When a sheet of MoWSe4 (C2/m) (2 layers) is calculated with HSE06@PBE, the E_vac − E_VBM is 5.16 eV. We ran r²SCAN+D4 on a (11-20) slab of CdZnSe2 (P3m1) (thickness t = 8.1 Å) and found that its E_vac − E_VBM is 6.05 eV. We ran GGA-PBE on the (100) surface of tetragonal SrTiO3 (I4/mcm) (5.6 Å film) and found that its E_vac − E_VBM is 5.44 eV. In the lab, SrTiO3 (cubic perovskite, Pm-3m) shows an ionisation energy of 7.5 eV ((001) face, photoelectron spectroscopy). When a (11-20) slab of YScAlN3 (P3m1) (thickness t = 4.8 Å) is calculated with GGA-PBE, the E_vac − E_VBM is 3.16 eV. We ran r²SCAN on a (11-20) slab of ScGaN2 (P3m1) (thickness t = 8.4 Å) and found that its E_vac − E_VBM is 4.47 eV. When a (100) slab of Pb4SnS4Se (I4mm) (thickness t = 8.5 Å) is calculated with GGA-PBEsol, the E_vac − E_VBM is 4.66 eV. When a (010) slab of Ge5STe4 (Cm) (thickness t = 8.1 Å) is calculated with GGA-PBEsol, the E_vac − E_VBM is 4.53 eV. We ran r²SCAN+D3(BJ) on a (11-20) slab of wurtzite MgSe (P63mc) (thickness t = 10.5 Å) and found that its E_vac − E_VBM is 6.52 eV. We ran GGA-PBE on the (110) surface of AlN (F-43m) (6.2 Å film) and found that its E_vac − E_VBM is 5.72 eV. In experiments on AlN (P63mc), the ionisation energy is 9.5 eV (air-exposed epitaxial film, unchanged after sputter and anneal, synchrotron ARUPS). We ran GGA-PBE on the (0001) surface of β-Ge3N4 (P63/m) (6.2 Å film) and found that its E_vac − E_VBM is 6.24 eV. We ran SCAN on a sheet of InTe (R3m) (1 layer) and found that its E_vac − E_VBM is 5.67 eV. When a (010) slab of BaH2 (Pnma) (thickness t = 8.2 Å) is calculated with optB88-vdW, the E_vac − E_VBM is 3.91 eV. When an ultrathin sheet of Sb2SSeTe (R3m) (1-layer) is calculated with PBE+D3(BJ) (remark: doubtful), the E_vac − E_VBM is 5.83 eV. We ran DFT-LDA on a (11-20) slab of MgCdS2 (P3m1) (thickness t = 8.1 Å) and found that its E_vac − E_VBM is 6.52 eV. When a (0001) slab of GaAlO3 (R-3) (thickness t = 8.9 Å) is calculated with GGA-PBE, the E_vac − E_VBM is 6.52 eV. We ran revPBE on a (001) slab of CoSbS (P213) (thickness t = 11.7 Å) and found that its E_vac − E_VBM is 4.40 eV.